Simulation summary

According to GGA-PBEsol, BaSe3 (No. 113) (+2.25% biaxial strain in the (001) plane, other dimensions held) has a lowest optical-branch frequency at the BZ center (negative for an imaginary mode) of 52.51 cm-1.
According to GGA-PBE, ZnSiN2 (No. 160) (-3% biaxial strain in the (0001) plane, other dimensions held) has an average nearest-neighbour interatomic distance of 1.764 Å, a d_min(Zn–first shell) of 1.927 Å and a longest Zn bond length in the first coordination shell of 2.081 Å.
At the GGA-PBEsol level, MnFePtNi (No. 47) (remark: not the ground state) shows a formation energy per atom of -0.10 eV/atom.
According to GGA-PBEsol, alpha-NiS (P63/mmc) (+2% uniaxial strain along [1-100]) (remark: without LO-TO splitting) has an ω_max(Γ) of 290 cm-1. Experimentally, unstrained NiS (R3m) has a highest zone-centre phonon of 370 cm⁻¹ (Raman).